Calculated properties

Compound & Symmetry & experiment & Method & Result \\
\hline
Ni6BP2 & P-62m & - & r²SCAN & absorptive part of the interband relative permittivity at 3 eV 14; absorptive part of the interband relative permittivity at 5 eV 8.0 \\
yttrium iridium germanide Y2IrGe & P21/m & - & r²SCAN & E_form -0.94 eV per atom \\
intermetallic Y4Rh3Ir & P4/mmm & - & r²SCAN & E_form -0.88 eV per atom \\
palladium titanium sulfide PdTi2S4 & C2/m & - & r²SCAN & per-atom electron population of the occupied Pd(4d) states 9.0; mean energy of the filled palladium 4d states measured from the Fermi level -2.94 eV; per-atom electron population of the occupied Ti(3d) states 2.7; mean energy of the filled titanium 3d states measured from the Fermi level -3.35 eV; per-atom electron population of the occupied S(3p) states 4.6; mean energy of the filled sulfur 3p states measured from the Fermi level -4.18 eV \\
intermetallic ScHfIrZn & F-43m & - & r²SCAN & unscreened Drude plasma energy 3.02 eV; first (lowest) plasmon energy 14.92 eV; negative of the ratio of the real to the imaginary part of the permittivity at 633 nm 0.05; solar-weighted absorptance of an optically thick sample 49 %; luminous transmittance T_lum for a 10 nm thin film 43 %; mean imaginary part of the interband dielectric function from 800 to 2500 nm 34 \\
(NH4)2PtI6 & Fm-3m & band gap 1.36 eV (cubic vacancy-ordered double perovskite, UV-vis absorption) & r²SCAN + spin-orbit coupling & r2SCAN+SOC band gap 0.32 eV \\
intermetallic BaZnSn3 & I4mm & - & r²SCAN & minimum Zn–Sn interatomic distance 2.69 Å; minimum Ba–Sn interatomic distance 3.71 Å \\
AgCuScSe3 & Cmcm & - & r²SCAN+rVV10 & unscreened Drude plasma energy 2.65 eV; smallest principal value of unscreened ħω_p 1.33 eV; first (lowest) plasmon energy 17.42 eV; solar-weighted absorptance of an optically thick sample 65 %; luminous transmittance T_lum for a 10 nm thin film 56 %; spectral width of the indefinite-permittivity range 0.00 eV \\
intermetallic DyAuIn & P-62m & - & r²SCAN & absorptive part of the interband relative permittivity at 0.5 eV 11; absorptive part of the interband relative permittivity at 0.75 eV 9.5; absorptive part of the interband relative permittivity at 1 eV 32; absorptive part of the interband relative permittivity at 1.25 eV 44; absorptive part of the interband relative permittivity at 1.5 eV 37; absorptive part of the interband relative permittivity at 2 eV 21 \\
intermetallic Zr3Zn2 & C2/m & - & r²SCAN & mean imaginary part of the interband dielectric function from 800 to 2500 nm 41 \\
intermetallic La6CoIr & R-3 & - & r²SCAN & magnetic moment at the Co site -0.14 μB \\
ordered Ba2AsI0.5Br0.5 & P2/m & - & r²SCAN+rVV10 shifted to the HSE06 gap & refractive index at 589 nm nearly normal to the ab plane 2.72; n (E ∥ b, λ = 589 nm) 2.74; n(589 nm) at 4° from the a axis 2.75 \\
intermetallic Na6ZnSn2 & C2/m & - & r²SCAN + spin-orbit coupling & r2SCAN+SOC band gap 0.07 eV \\
intermetallic Y6Au2Al & Immm & - & r²SCAN & density of states at the Fermi level with spin-orbit coupling 0.92 per eV per atom \\
sodium copper oxide Na5CuO4 & P4/nmm & - & r²SCAN & E above hull 50 meV per atom; cohesive energy 3.33 eV per atom; D_calc 3.34 g/cc \\
Cr5Co6Ru & Cmmm & - & r²SCAN & minimum Cr–Co interatomic distance 2.46 Å; minimum Co–Ru interatomic distance 2.48 Å \\